Computed values

We ran BEEF-vdW on lanthanum yttriate (P3m1, No. 156) (1 + 1 superlattice) and found that its volume per atom is 15.4 Å^3/atom.

When GaKGeSe4 (I-4, No. 82) is calculated with PET-OMAD-S+D3(BJ) (machine-learned potential), the formation energy is -0.58 eV/atom.

When chalcopyrite silver gallium diselenide is calculated with GGA-PBEsol, the volume per atom is 24.3 Å^3/atom. Experiment gives it a volume of 24.26 Å³/atom (diffraction).

When Zn2HgSSe2 (P3m1, No. 156) is calculated with PET-MAD-S 1.6 (machine-learned potential), the formation energy is -0.66 eV/atom.

We ran HSE on Ni2PdPtSi2 (P4mm, No. 99) (+0.8% uniaxial strain along [001]) and found that its calculated electronic band gap is 0.00 eV.

When Ba4PoTe3 (Pm-3m) (+2.4% biaxial strain in the (001) plane) is calculated with r²SCAN, the volume per atom is 46.6 Å^3/atom.

We ran r²SCAN on AgPdY2 (P4/mmm, No. 123) (+2% biaxial strain in the (110) plane) (remark: doubtful) and found that its Fermi velocity averaged over the Fermi surface is 5.154 10⁵ m/s and its strain energy per atom is 6.021 meV atom⁻¹.

When La2RhPd (Amm2) is calculated with r²SCAN, the DOS within ~0.2 eV of EF is 0.572 states/eV per atom, the Fermi velocity averaged over the Fermi surface is 5.319 10⁵ m/s, the direction-averaged Drude plasma frequency is 4.413 eV and the mean ρ0 × λ over crystal directions is 14.77 10⁻¹⁶ Ω m².

When AgAlS2 (P3m1) is calculated with r²SCAN, the volume per atom is 18.4 Å^3/atom. In the lab, it shows a volume of 18.14 Å³/atom (diffraction).

When NbSr2O4 (I4/mmm, No. 139) (-1% uniaxial strain along [110]) is calculated with GGA-PBEsol, the calculated electronic band gap is 0.00 eV.

When AuO2F6 (P-1) is calculated with HSE06+D3(BJ), the calculated electronic band gap is 2.04 eV.

When In8Pd3Ni (Pm-3m, No. 221) is calculated with r²SCAN, the Γ-point frequency of the computational cell's topmost phonon branch is 179.4 cm^-1 and the mixing energy relative to PdIn2 and NiIn2 in the Fm-3m structure is 1.193 meV atom⁻¹.